Simulation summary

SrGaIrO5 (C2/c) | DFT-r2SCAN | cell volume per atom 13.0 Å^3/atom
Cs$_{2}$(UO$_{2}$)$_{2}$(SeO$_{4}$)$_{3}$ (P-42$_{1}$m) | DFT-r2SCAN | cell volume per atom 17.8 Å^3/atom [experiment: volume = 17.23 Å³/atom (150 K, diffraction)]
LaHfZrN$_{3}$ (P2$_{1}$/m) | DFT-r2SCAN | cell volume per atom 13.9 Å^3/atom
RaV2(P2O7)2 (P-1) | r²SCAN+U | cell volume per atom 13.9 Å^3/atom
CaCrO$_{2}$Br (C2/m) | r²SCAN+U | cell volume per atom 16.9 Å^3/atom
CsTlSO$_{4}$ (Cmcm) | DFT-r2SCAN | cell volume per atom 19.7 Å^3/atom
K$_{3}$Ce$_{3}$CrS$_{8}$ (R-3m) | r²SCAN+rVV10 | cell volume per atom 27.5 Å^3/atom
SrAuAl$_{4}$Ge$_{2}$ (R-3m) | DFT-r2SCAN | cell volume per atom 21.2 Å^3/atom
Sc$_{4}$MgRh$_{3}$ (P4/mmm) | DFT-r2SCAN | cell volume per atom 17.7 Å^3/atom
AgTe$_{4}$Se$_{7}$ (Cm) | r²SCAN+rVV10 | cell volume per atom 27.3 Å^3/atom
Nb$_{3}$Ru$_{4}$Al (P4/mmm) | DFT-r2SCAN | cell volume per atom 15.2 Å^3/atom
Rh$_{2}$ZnSn (Fm-3m) | DFT-r2SCAN | cell volume per atom 14.9 Å^3/atom